Calculated properties

[rev-vdW-DF2] MoSeTe (P-6m2) (remark: doubtful: the gap is so narrow that the bands may be inverted): me* = 0.64 m0
[AM05] rock salt BiY (remark: without LO-TO splitting): highest phonon wavenumber at q = 0 (without LO–TO splitting) = 146 1/cm
[r2SCAN meta-GGA] 2H-SiC (P6_3mc), from an initial WZ structure (remark: doubtful: it includes the strain energy of another functional's geometry): total-energy difference E − E_P3m1 = 3.15 meV atom⁻¹
[DFT (PBE)] Ga3InSb4 (R3m) (remark: doubtful): isotropic shear modulus μ (Hill approximation) = 22.12 GPa, Hill Young's modulus EH = 56.41 GPa, elastic modulus C11 = 70.71 GPa, elastic modulus C12 = 29.68 GPa, elastic modulus C13 = 22.40 GPa, elastic modulus C33 = 85.73 GPa
[MEAM (force field)] MnCo7 (P4/mmm): lowest zone-centre optic mode frequency (negative when imaginary) = 139.2 1/cm
[AM05] Hg5STe4 (I4/mmm): elastic-constant Debye temperature TD = 182.3 K
[DFT (PBEsol)] TaTiBa2O6 (P4/mmm): lattice parameter a = 4.038 angstrom, c lattice constant = 8.093 angstrom, volumetric mass density = 7.545 g/cm^3, average distance from each atom to its closest neighbor = 2.168 angstrom, shortest O–neighbor distance in the first coordination shell = 2.005 angstrom, d_max from O to its first coordination shell = 2.041 angstrom
[DFT-LDA] P2TaNbO8 (I-4m2), in the unit cell of B2TaNbO8: DOS near EF (about ±0.4 eV) = 0.390 states/eV per atom
[DFT (PBE)] GaSb (P6_3mc), in the unit cell of InSb: isotropic shear modulus μ (Hill approximation) = 20.06 GPa, Hill Young's modulus EH = 41.28 GPa, elastic modulus C11 = 43.35 GPa, elastic modulus C12 = 2.18 GPa, elastic modulus C13 = -1.37 GPa, elastic modulus C33 = 45.89 GPa [observed: unstrained GaSb (F-43m): Young's modulus = 85 GPa (polycrystal, 298 K); unstrained GaSb (phase not stated): shear modulus = 34.2 GPa (isotropic average)]
[DFT (PBEsol)] AlB2-type CrB2 (P6/mmm): formation enthalpy = -0.37 eV atom⁻¹ [observed: formation enthalpy = -31 kcal/mol (C32, hexagonal)]
[HSE06@PBE] Ru4Ge3Si (R3), -0.75% biaxial strain in the (0001) plane (remark: doubtful: the k-points may have missed a band edge, or a crossing of bands): calculated Eg = 0.37 eV
[DFT (PBE)] B1 YSb, 4.5 GPa: DOS near EF (about ±0.2 eV) = 0.145 states/eV per atom
[PBE+D3] B2 LiCl (remark: doubtful: it includes the strain energy of another functional's geometry): formation enthalpy = -1.69 eV atom⁻¹ [observed: LiCl (NaCl type, Fm-3m): formation enthalpy = -401.7 kJ/mol (298 K)]
[DFT (PBE)] Ge3Si3N8 (Pm) (remark: doubtful: it includes the strain energy of another functional's geometry): formation enthalpy = -0.53 eV atom⁻¹
[DFT-LDA] In2AlGaSSe3 (P3m1): hole effective mass mh* harmonically averaged over directions = 0.196 m0
[PBE+D3(BJ)] Bi2Sb2S3Se3 (R3m), 1 GPa: calculated direct gap Eg,dir = 0.242 eV
[MACE-MPA-0 (machine-learned potential)] TaSbO5 (Pm) (remark: doubtful): lowest zone-centre optic mode frequency (negative when imaginary) = 26.58 1/cm
[vdW-DF-cx] LuScSi2O7 (C2), -3% biaxial strain in the (001) plane: me* = 2.07 m0
[MACE-MPA-0 (machine-learned potential)] rock-salt TiN (Fm-3m): isotropic shear modulus μ (Hill approximation) = 163.9 GPa, Hill Young's modulus EH = 401.4 GPa, elastic modulus C11 = 542.7 GPa, elastic modulus C12 = 92.23 GPa, elastic modulus C44 = 132.3 GPa, Poisson's ratio (Hill) = 0.224 [observed: shear modulus = 192 GPa (cubic), Young's modulus = 343 GPa, C11 = 625 GPa (cubic), C12 = 165 GPa (cubic), C44 = 170 GPa (cubic), Poisson's ratio = 0.23 (298 K)]
[DFT-LDA] NbLa3O7 (Cmcm), -1.2% uniaxial deformation along [100]: cell volume per atom = 14.2 A^3/atom [observed: unstrained NbLa3O7 (Cmcm): volume = 15.01 Å³/atom (diffraction)]
[DFT (PBE)] Li2HgSi2O6 (R-3): me* = 0.42 m0
[DFT (PBE)] Al4P3As (Amm2), on the lattice of Ga4P3As: me* = 0.31 m0
[SCAN] Al4PAs3 (Pmm2) (remark: doubtful: it includes the strain energy of another functional's geometry): energy relative to the I-42m ordering = 0.612 meV atom⁻¹
[DFT (PBE)] PbF2 (Fm-3m), ε_biax = +1.2% in the (001) plane: energy relative to the unstrained structure = 1.635 meV atom⁻¹, ⟨σ∥⟩ (tension positive) = 1.259 GPa
[r2SCAN meta-GGA] Cu2AgNi (P2): DOS near EF (about ±0.2 eV) = 0.481 states/eV per atom
[r2SCAN meta-GGA] cubic SnK2Br6, in the unit cell of K2SeBr6: me* = 0.31 m0
[DFT (PBEsol)] Hf4SnPtS12, sheet: average distance from each atom to its closest neighbor = 2.461 angstrom, vertical distance between the top and bottom atoms = 3.152 angstrom, lattice parameter a = 7.179 angstrom, b-axis length = 9.412 angstrom, avg. NN distance at the Pt site (6 neighbors) = 2.401 angstrom
[MACE-MPA-0 (machine-learned potential)] PtCo5Pd2 (P3m1): lowest zone-centre optic mode frequency (negative when imaginary) = 31.69 1/cm
[PBE+D3(BJ)] Se (Pbam): volumetric mass density = 5.686 g/cm^3, average distance from each atom to its closest neighbor = 2.483 angstrom, lattice parameter a = 4.098 angstrom, b-axis length = 8.350 angstrom, c lattice constant = 2.696 angstrom, minimum distance from Se to any other atom = 2.483 angstrom [observed: Se (γ, hexagonal, P3121): density = 4808 kg/m³]
[DFT (PBE)] PdCo2Mn (P4mm): cell volume per atom = 12.9 A^3/atom
[PBE0@PBE] WHfO5 (Pmn2_1), ε_biax = -0.5% in the (010) plane: calculated Eg = 3.01 eV
[HSE06 hybrid DFT] Ga2AlInAsP3 (Cm): calculated Eg = 2.02 eV